Computed values

According to DFT (PBEsol), CoCu9Sb2 in P-3m1 has a net moment of 0.11 μB/atom. According to HISS, a (001) film of CuNb2 (about 9 Å thick, with Cr for the outermost Nb) has a net moment of 0.79 μB/atom. According to HISS, CrF6NaRb2(110) in Fm-3m (8.9 Å film) has a net moment of 0.30 μB/atom. According to HSE06 hybrid DFT, the (100) surface of MnPdP in P4/nmm (5.4 Å film) has a net moment of 1.33 μB/atom. At the HSE12s level, a (010) film of Ca2O4V (about 14 Å thick (on the ordered crystal's own axes), with Sr for the outermost Ca) shows a net moment of 0.14 μB/atom. At the DFT (PBEsol) level, the (11-20) surface of Ru3Ir3Co in R3m (6.7 Å film) shows a net moment of 0.25 μB/atom. At the HSE06 hybrid DFT level, Co2La2O5 in C2/c shows a net moment of 0.44 μB/atom. According to r2SCAN meta-GGA, FeGaMnNi(110) in F-43m (6.0 Å film) has a net moment of 1.60 μB/atom. At the rVV10 level, a sheet of Br4CrLi in P2/m (2 layers) shows a net moment of 0.50 μB/atom. According to HISS, F6GaInMn(11-20) in P312 (8.1 Å film) has a net moment of 0.56 μB/atom. According to HSE06 hybrid DFT, the (100) surface of Fe13Si2 in C2/m (11.3 Å film) has a net moment of 2.39 μB/atom. At the SOGGA level, AsDyORu in P4/nmm shows a net moment of 1.23 μB/atom. At the HSE06 hybrid DFT level, the (11-20) surface of IrRhCoNi in R3m (3.9 Å film) shows a net moment of 1.07 μB/atom. At the DFT (PBEsol) level, B2Fe2Ga in Cmmm shows a net moment of 0.49 μB/atom. At the SCAN+rVV10 level, potassium chromium disulfide in P-3m1 shows a net moment of 0.75 μB/atom. At the DFT (PBEsol) level, Br2Cl4Cs2Ir(100) in I4/mmm (3.7 Å film) shows a net moment of 0.11 μB/atom. According to r2SCAN meta-GGA, CoMoRh2(100) in I4/mmm (3.8 Å film) has a net moment of 0.48 μB/atom. According to DFT (PBEsol), a (100) film of Fe5Rh (about 13 Å thick, with Cu for the outermost Fe) has a net moment of 1.66 μB/atom. According to DFT (PBEsol), CoFeNiPd in P4mm has a net moment of 1.37 μB/atom. In experiments on Fe0.25Co0.25Ni0.25Pd0.25 (alloy, Fm-3m), the saturation moment per atom is 1.458 μB (50 K, isothermal magnetization curve). According to DFT (PBEsol), AlMn2W in Fm-3m has a net moment of 0.24 μB/atom. At the mBEEF level, Ir2CoAl in P3m1 shows a net moment of 0.50 μB/atom. At the PBEsol+SOC level, Co2Ni5Pd2(100) in C2/m (5.1 Å film) shows a net moment of 0.92 μB/atom. According to DFT (PBEsol), MnSn(10-11) in P6/mmm (10.6 Å film) has a net moment of 1.19 μB/atom. According to r2SCAN meta-GGA, the (110) surface of RuCoCu2 in P4/mmm (5.3 Å film) (remark: doubtful: the cell isn't fully relaxed) has a net moment of 0.85 μB/atom. At the HISS level, Ni4O5Zn(100) in C2/m (4.3 Å film) (remark: not the ground state) shows a net moment of 0.40 μB/atom. According to DFT (PBEsol), Fe2O6Y in P-31m has a net moment of 0.56 μB/atom. At the DFT (PBEsol) level, Ga2MnNi3(10-10) in P-3m1 (3.5 Å film) shows a net moment of 0.73 μB/atom. According to r2SCAN meta-GGA, a sheet of S8Sn2TiV in P2/m (2 layers) has a net moment of 0.08 μB/atom. According to HSE06 hybrid DFT, the (100) surface of Sc2MnGe2 in P4/mbm (13.0 Å film) (remark: not the ground state) has a net moment of 0.86 μB/atom. According to DFT (PBEsol), the (001) surface of Mn2Co in I41/amd (15.6 Å film) (remark: not the ground state; doubtful) has a net moment of 0.24 μB/atom. According to r2SCAN meta-GGA, a (100) film of MoCo2Pt (about 7 Å thick, with Rh for the outermost Co) has a net moment of 0.37 μB/atom. According to DFT (PBEsol), a (001) film of Nb8TaTi2 (about 12 Å thick (on the ordered crystal's own axes), with V for the outermost Nb) has a net moment of 0.11 μB/atom.